Simulation summary

Formula, Space group, System, experimental value, Functional, Remark, Theoretical E_gap [eV]
Al2O3 (aluminum(III) oxide), Pbcn, -, Al2O3 (R-3c): band gap = 8.8 eV, HSE06, -, 7.28
Si2N2O (disilicon dinitride oxide), Imm2, -, -, B3LYP, -, 6.53
AuCd-type MoIr, -, "(0 0 1) surface plane, 19.2 Å slab", "bulk MoIr (Pmma): band gap = 0 eV (a metal, no gap)", vdW-DF-cx, -, 0.00
InGaAl2P4, Cm, "(010) surface, 6.0 Å film", -, HSE06@PBE, -, 1.26
WVO4, Cmmm, "(0 1 0) surface plane, 10.1 Å slab", -, LDA, -, 0.00
Al2GaAs3, Imm2, "(0 1 0) surface plane, 12.2 Å slab", -, r2SCAN, -, 1.36
thortveitite-type magnesium diarsenate, -, "(1 1 0) surface plane, 15.5 Å slab", -, PBE, "doubtful: the cells may differ in a second way, such as a distortion that only some of them made, so their differences needn't come from the stated change", 3.11
HfVGe, I4/mmm, -, -, LDA, -, 0.00
AlTaO4, C2/m, -, -, HSE06@PBE, -, 6.02
V2CO, R-3m, "(11-20) surface plane, 8.8 Å slab", -, PBEsol, -, 0.00
R8 germanium, -, "(11-20) surface plane, H-terminated 11.1 Å slab", -, PBEsol, -, 0.29
InAl2P3, Imm2, "(1 0 0) surface plane, 8.0 Å slab", -, HSE06@PBE, -, 2.25
Ga5P4As, I-4, -, "GaP0.8As0.2 (alloy, F-43m): band gap = 2.06 eV (polycrystal, indirect, photovoltaic and luminescence)", HSE06@PBE, -, 2.10
ZrSnS4, Imma, "(110) surface, 7.6 Å film", -, HSE06@PBE, -, 1.90
Pt2TeS3, P-3m1, -, -, r2SCAN+D3(BJ)-ATM+SOC, -, 0.28
Sb2Se3, Pnma, "sheet, 2 layers", "bulk Sb2Se3 (orthorhombic, Pnma): band gap = 1.2 eV (0 K, approximate)", HSE06@PBE, -, 1.20
hexagonal indium mononitride, -, "(11-20) surface plane, 3.5 Å slab", "bulk InN (P63mc): band gap = 0.7 eV (300 K, direct)", HSE06, -, 1.97
Ge4SSe3, Pmc2_1, "freestanding sheet, 1-layer-thick film", "GeS0.25Se0.75 (alloy, Pnma): band gap = 1.27 eV (nanostructure, diffuse reflectance)", rev-vdW-DF2, -, 1.22
layered lithium cobalt dioxide, R-3m, -, -, RPBE, -, 0.88
SrCaPBr, P4/mmm, "(1 1 0) surface plane, 12.3 Å slab", -, LDA, -, 0.38
AlGa2N3, P-3m1, "(10-10) surface, 5.2 Å film", "AlGa2N3 (alloy, P63mc): band gap = 4.09 eV (film, photoluminescence peak)", PBEsol, -, 0.00
In8TeSeS6, Cm, -, -, r2SCAN+D3(BJ)-ATM, -, 1.56
In3Se2S, -, freestanding sheet, -, HSE06@PBE, -, 2.30
Al2Ga4P3As3, Cm, -, -, LDA, -, 1.00
thenardite (Na2SO4), Fddd, "(001) surface, 6.2 Å film", -, WC, -, 4.98
corundum-type gallium sesquioxide, -, "(0001) surface plane, 6.7 Å slab", "bulk Ga2O3 (α, corundum, R-3c): band gap = 5.1 eV", PBEsol, -, 3.11
orthorhombic indium(II) sulfide, Pnnm, -, band gap = 1.9 eV (orthorhombic), HSE06@PBE, -, 1.50
Cs2PtBr6 (cesium hexabromoplatinate(IV)), -, "(110)-oriented film, thickness ~8 Å, F replacing the outermost Br atoms", -, HSE06, -, 2.90
SnPtS2Se2, C2/m, "freestanding sheet, 1-layer-thick film", -, r2SCAN+rVV10, -, 0.93
K2ZrF6 (dipotassium hexafluorozirconate), C2/c, -, -, HSE06, -, 8.10
BaSnO2, P2_1/c, "(0 1 0) surface plane, 10.9 Å slab", -, PBEsol, -, 1.92
PtPI, P3m1, -, -, PBE+D3(BJ), -, 0.00